Computed values

1. Cs6RbPdTe2 (C2): PBE volume 61.2 Å^3/atom
2. Hf2SnO6 (hafnium tin oxide) (P21/c, monoclinic): r2SCANh enthalpy of formation -3.12 eV per atom
3. BeMnGeTe4 (I-4): r2SCAN+rVV10 density 5.23 g/cc, cohesive energy of the solid 3.33 eV per atom
4. Ba2BiScO6 (barium bismuth scandium oxide) (Fm-3m, cubic): r2SCAN enthalpy of formation -2.68 eV per atom
5. RuVO5 (ruthenium vanadium oxide) (C2/c, monoclinic), double counting: following, kelvin: 600: PBEsol+DMFT at 600 K, paramagnetic energy gap from paramagnetic DMFT 0.0 eV, largest long-lived local moment along one axis in paramagnetic DMFT 1.0 Bohr magnetons, maximum DMFT instantaneous local moment √⟨m_z²⟩ 1.89 Bohr magnetons
6. Cs2TlGdO4 (cesium thallium gadolinium oxide) (R-3m, rhombohedral): r2SCAN calculated Eg 1.46 eV
7. Tl2InGaSe4 (I-42m): HSE06 calculated smallest valence-to-conduction band separation at the same k-point 1.04 eV
8. chalcopyrite GaAs0.5P0.5 (I-42d, tetragonal): r2SCANh volume 21.3 Å^3/atom
9. NiTa3S6 (nickel tantalum sulfide) (Cm, monoclinic): r2SCANh density 7.48 g/cc
10. WReC (tungsten rhenium carbide) (P63/mmc, hexagonal), no spin: r2SCAN volume 11.9 Å^3/atom
11. Ca2RuSi2 (calcium ruthenium silicide) (C2/m, monoclinic): r2SCAN volume 20.8 Å^3/atom
12. NaNO3 (C2/c): r2SCAN volume 12.7 Å^3/atom [experimental value: NaNO3 (R-3c): volume 12.50 Å³/atom (diffraction)]